Computed values

compound & space group & case & experimental value & method & remark & result \\
\hline
Ta3V2C5 & C2/m & - & - & rMS-RPBEl & - & density of states within about 0.4 eV of the Fermi energy 0.357 states/eV per atom \\
La$_{3}$RhPt$_{2}$Sn$_{3}$ & P31m & neutral Pt$_{i}$, 27-atom simulation cell, with respect to the elemental phases & - & PET-OMAD-S (machine-learned potential) & - & defect formation enthalpy ΔH$_{f}$ 1.5 eV \\
Au$_{3}$TaSe$_{4}$ & P$\bar{4}$3m & - & - & N12-SX & - & computed largest energy gap near the Fermi level 1.127 eV; computed energy gap between occupied and unoccupied states 1.127 eV \\
ordered NbW$_{0.5}$Mo$_{1.5}$ & Cmmm & (0 1 0) surface plane, 20.2 Å thick film & - & vdW-DF3-opt2 & - & electron work function 4.7 eV \\
Ru$_{3}$CoAl$_{4}$ & P4/mmm & - & - & r2SCAN+SOC & - & density of states within about 0.4 eV of the Fermi energy 0.644 states/eV per atom \\
HfMnPd$_{6}$ & P6$_{3}$/mmc & - & - & WC & doubtful: it includes the strain energy of another functional's geometry & formation energy -0.6 eV atom⁻¹ \\
FeInGaSe$_{4}$ & I$\bar{4}$ & - & - & PBEsol & - & density of states within about 0.4 eV of the Fermi energy 0.383 states/eV per atom; electron spin polarization in an energy window around E$_{F}$ -91.28 %; largest atomic spin magnetic moment 3.177 μB; excess enthalpy over a mechanical mixture of I$\bar{4}$2m FeIn$_{2}$Se$_{4}$ and I$\bar{4}$2m FeGa$_{2}$Se$_{4}$ -0.605 meV/atom \\
Y4N2Te3 & C2/m & (010) surface, 8.1 Å film & - & HSE06 & - & computed band-gap energy 2.0 eV \\
Cs2NaTiBr6 & Fm-3m & (110) surface, 11.5 Å film & - & HSE06 & - & electron affinity χ 3.8 eV \\
BaGa$_{3}$Al$_{4}$ & P4/mmm & neutral Va$_{Ga}$ (8-fold site), 32-atom simulation cell, with respect to the elemental phases & - & r2SCAN+SOC & doubtful: it includes the strain energy of another functional's geometry & defect formation enthalpy ΔH$_{f}$ 0.7 eV \\
ordered CuGa$_{0.5}$Al$_{0.5}$O$_{2}$ & Pmma & neutral F$_{i}$, 32-atom supercell & undoped CuGa0.5Al0.5O2 (alloy, R-3m): band gap = 2.84 eV (optical absorption) & SCAN+rVV10 & - & computed largest energy gap near the Fermi level 0.700 eV; computed energy gap between occupied and unoccupied states 0.058 eV \\
TiNi2Cu & P4/mmm & (110) surface, 10.7 Å film & - & vdW-DF3-opt1 & - & electron work function 4.8 eV \\
Ni$_{5}$Si & C2/m & - & - & r2SCAN & - & magnetic moment per atom 0.3 μB per atom \\
Co$_{2}$Pd$_{2}$Ni & R3m & (11$\bar{2}$0) surface plane, 7.8 Å thick film & - & r2SCAN & - & density of states within about 0.2 eV of the Fermi energy 0.967 states/eV per atom; electron spin polarization in an energy window around E$_{F}$ -66.59 %; largest atomic spin magnetic moment 2.096 μB \\
TaMoN & P4/nmm & (1 0 1) surface plane, 11.4 Å thick film & - & optB88-vdW & - & computed band-gap energy 0.0 eV \\
Ti$_{3}$Cr$_{2}$C$_{2}$N$_{3}$ & R$\bar{3}$m & - & - & r2SCAN & - & density of states within about 0.4 eV of the Fermi energy 0.242 states/eV per atom; electron spin polarization in an energy window around E$_{F}$ -12.42 %; largest atomic spin magnetic moment 2.346 μB \\
Fe$_{2}$CoPt$_{2}$Ni & P4mm & - & - & PBEsol & - & cell volume per atom 12 Å³ per atom \\
AgSbTe & C2/m & - & - & MS0 & - & cell volume per atom 28 Å³ per atom \\
Ga7PAs2Sb4 & Cm & Se substituting for As (site 2 of 2), 1 in 6 & - & PBEsol & doubtful & energy of substitution 0.0 eV \\
manganese gallium oxide & C2/m & (1 1 0) surface plane, 11.5 Å thick film & - & r2SCAN+rVV10 & not the ground state & largest atomic spin magnetic moment 4.319 μB \\
Y$_{5}$CuGa$_{4}$ & P4/mmm & - & - & SG4 & - & density of states within about 0.2 eV of the Fermi energy 0.638 states/eV per atom \\
Ca$_{2}$Ag$_{4}$Al$_{5}$ & Fmmm & Sn$_{Al}$ (site 3 of 3), site fraction 1/15 & - & r2SCAN+rVV10 & - & density of states within about 0.4 eV of the Fermi energy 0.296 states/eV per atom \\
CuIn2Sb2 & P21/c & - & - & PET-OMAD-S (machine-learned potential) & - & bulk modulus K 54 GPa \\
Y$_{2}$C$_{3}$N$_{6}$ & C2/m & Se$_{N}$ (site 3 of 3), site fraction 1/18 & - & HSE06 & - & a-axis lattice constant 14.34 Å; b 3.954 Å; c-axis length 5.246 Å; average distance from the dopant site to its nearest neighbor 1.801 Å; volume change per atom 5.295 % \\